Computed values

| compound | symmetry | system | functional | remark | result | observed |
|---|---|---|---|---|---|---|
| InGaSSe | #160 | +1.6% (0001) biaxial strain | r2SCAN0 | - | computed Eg 2.12 eV | - |
| C14H4S12 | #2 | P = 2 GPa | rVV10 | - | cell volume per atom 13.8 Å³ per atom | C14H4S12 (P-1) at ambient pressure: volume 15.67 Å³/atom (292 K, diffraction) |
| Zn2LaSi2 | P4/mmm | - | vdW-DF2 | - | cell volume per atom 20.4 Å³ per atom | - |
| SiC2N4 | #224 | +3% (001) biaxial strain, out-of-plane dimension fixed | vdW-DF2 | doubtful | mh* (harmonic average over directions) 0.970 m_e | - |
| Ru7Cu | #225 | - | MACE-MPA-0 (machine-learned potential) | - | polycrystalline longitudinal sound velocity 6.488 km/s; aggregate shear-wave velocity VS 3.610 km/s; Debye temperature (elastic) 499.5 K | - |
| Ca4H6BrCl | #12 | uniaxial strain ∥ [010]: -1.5% | HSE | - | cell volume per atom 14.6 Å³ per atom | - |
| Hg7O3Cl2 | Pbcm | +2% biaxial strain in the (001) plane | r²SCAN | without LO-TO splitting | maximum zone-center phonon frequency (no LO-TO splitting) 546 1/cm | - |
| GeSnSSe3 | #8 | keeping the TiSnSSe3 lattice | HSE | - | computed direct gap Eg,dir 1.201 eV | - |